Computed values

Compound	Symmetry	System	observed	Functional	Remark	Result
SrSe$_4$	C2/c, no. 15	-	-	PBEsol	-	computed energy band gap 0.4 eV
MoS$_2$	P-6m2, no. 187	-	MoS2 (R3m): volume 17.68 Å³/atom (diffraction)	GFN1-xTB (tight binding)	doubtful: it relaxed to a cell whose proportions differ from the given one's by over 8%	average volume per atom 19 Å^3/atom
CuMoO$_4$	C2/c, no. 15	-	-	rVV10	-	minimum optical phonon frequency ω$_{min}$ at the Γ point (imaginary modes negative) 34.49 cm⁻¹
FeNi$_3$B$_4$	Pmm2, no. 25	-	-	r2SCAN	doubtful: it includes the strain energy of another functional's geometry	E$_{form}$ -0.2 eV atom⁻¹
WSn$_4$C$_5$	P3m1, no. 156	-	-	PBEsol	-	average volume per atom 15 Å^3/atom
Cd$_2$ScBiO$_6$	R3, no. 146	-	-	QSGW	-	computed lowest direct bandgap 3.543 eV
ScB$_3$N$_4$	P-43m, no. 215	P-42m order	-	LDA	doubtful: a label or description may not fit the structure that was computed	energy relative to the P-43m ordering 0.000 meV atom⁻¹
Ga2SeS	Cm	-3% uniaxial strain along [100], other dimensions held	-	PET-OMat-S+D3(BJ) (machine-learned potential)	doubtful: it relaxed to a cell whose proportions differ from the given one's by over 8%	E$_{strain}$ 7.344 meV atom⁻¹; longitudinal stress in uniaxial tension (+) or compression (−) -3.499 GPa
TiS$_2$O$_6$	P-3m1, no. 164	on the lattice of ZrS2O6	-	r2SCAN+D3(BJ)	-	optical transition energy (median) 4.567 eV
ordered CaLaSb$_{0.75}$As$_{0.25}$	Amm2, no. 38	-	-	r2SCAN	-	E$_{form}$ -1.1 eV atom⁻¹
CrC	Fm-3m, no. 225	-3% biaxial strain in the (001) plane	-	PBEsol	-	density of states N(E) averaged over approximately E$_F$ ± 0.2 eV 0.983 states/eV per atom; ⟨v$_F$⟩ 3.292 10⁵ m/s; largest atomic spin magnetic moment 0.000 μ_B; E$_{strain}$ 35.22 meV atom⁻¹; average in-plane stress (σ$_{xx}$ + σ$_{yy}$)/2 (tensile > 0) -25.95 GPa
HfSn$_3$SSe$_7$	P3m1, no. 156	-	-	SevenNet-l3i5+D3(BJ) (machine-learned potential)	-	minimum optical phonon frequency ω$_{min}$ at the Γ point (imaginary modes negative) 15.09 cm⁻¹